PBEsol run on FeCo2Pt5Ni2 (P2/m) finished: compression modulus = 248 GPa
WC run on SrPbGe2O6 (Fm-3m) finished: compression modulus = 185 GPa
HISS run on Mg6CuGa2 (P-62m) finished: compression modulus = 51 GPa
PET-MAD-S 1.6 (machine-learned potential) run on BaTiSe3 (I4/mcm) finished: compression modulus = 63 GPa
PET-OMAD-S (machine-learned potential) run on RbIn2TlSe4 (P-6m2) finished: compression modulus = 42 GPa
HSEsol run on L21 Co2FeGe finished: compression modulus = 219 GPa
SevenNet-0 (machine-learned potential) run on Ta4IrCd3 (Pmmm) (remark: doubtful: it relaxed to a cell whose proportions differ from the given one's by over 8%) finished: compression modulus = 190 GPa
MACE-MPA-0 (machine-learned potential) run on Ca6HfS8 (Fm-3m) finished: compression modulus = 51 GPa
MACE-MPA-0 (machine-learned potential) run on LaCeCu2Sn2 (P-6m2) finished: compression modulus = 58 GPa
PET-OMAD-S (machine-learned potential) run on ScAgZn4 (P63mc) finished: compression modulus = 93 GPa
SevenNet-l3i5 (machine-learned potential) run on CrMnPt4Al2 (P4/mmm) (remark: not the ground state) finished: compression modulus = 188 GPa
MACE-MPA-0 (machine-learned potential) run on NiMoSb2 (P6_3/mmc) finished: compression modulus = 136 GPa
PET-OMAD-S (machine-learned potential) run on MgScAlTe4 (I-4) finished: compression modulus = 24 GPa
PET-OMat-S (machine-learned potential) run on KYO2 (P6_3/mmc), at 10 GPa finished: compression modulus = 123 GPa
MACE-MPA-0 (machine-learned potential) run on BaMgZnGa2 (C2) finished: compression modulus = 37 GPa
rigid-ion Morse (force field) run on NiGeO3 (R32), R32 order with 88% unlike pairs (remark: not the ground state) finished: compression modulus = 233 GPa
r²SCAN run on MnFe2In3 (P4/mmm) (remark: not the ground state; doubtful: it relaxed to a cell whose proportions differ from the given one's by over 8%) finished: compression modulus = 85 GPa
r²SCAN run on Pt5AgP (P4/mmm) finished: compression modulus = 223 GPa
r²SCAN run on LiVOsSn (F-43m), on the lattice of LiNbOsSn finished: compression modulus = 124 GPa
r²SCAN run on LuCu3P2 (P-3m1) finished: compression modulus = 124 GPa
HSE06+D3 run on ordered Al0.5In0.5SiS3 (P312) finished: compression modulus = 32 GPa
r²SCAN run on Y4AuCd (P4/mmm) finished: compression modulus = 55 GPa
rigid-ion Morse (force field) run on magnesium metagermanate (R3), R3 order with 88% unlike pairs finished: compression modulus = 217 GPa; vs experiment: MgGeO3 (ilmenite structure, R-3): bulk modulus = 187 GPa (isothermal, pressure derivative assumed 4, static compression)
r²SCAN run on MgScTa (I4mm) finished: compression modulus = 78 GPa
PET-OMat-S (machine-learned potential) run on Co2CuAl4 (I4/mmm) finished: compression modulus = 106 GPa
PBEsol run on Hf2Co (I4/mcm) finished: compression modulus = 143 GPa
PET-OMat-S (machine-learned potential) run on CdPd5AlGa (I4mm) finished: compression modulus = 133 GPa
SevenNet-l3i5 (machine-learned potential) run on La4RuAg3 (Pmm2) finished: compression modulus = 53 GPa
PBEsol run on In2AlF6 (C2/m) finished: compression modulus = 53 GPa
PBEsol run on lanthanum sesquioxide (P-3m1), on the lattice of Pu2O3 finished: compression modulus = 208 GPa; vs experiment: La2O3 (P-3m1): bulk modulus = 102 GPa (powder, high-pressure X-ray diffraction)
BLYP run on CdInSbS (R3m) finished: compression modulus = 39 GPa
PET-OMat-S (machine-learned potential) run on Co2Pt2Ni3 (C2/m) finished: compression modulus = 174 GPa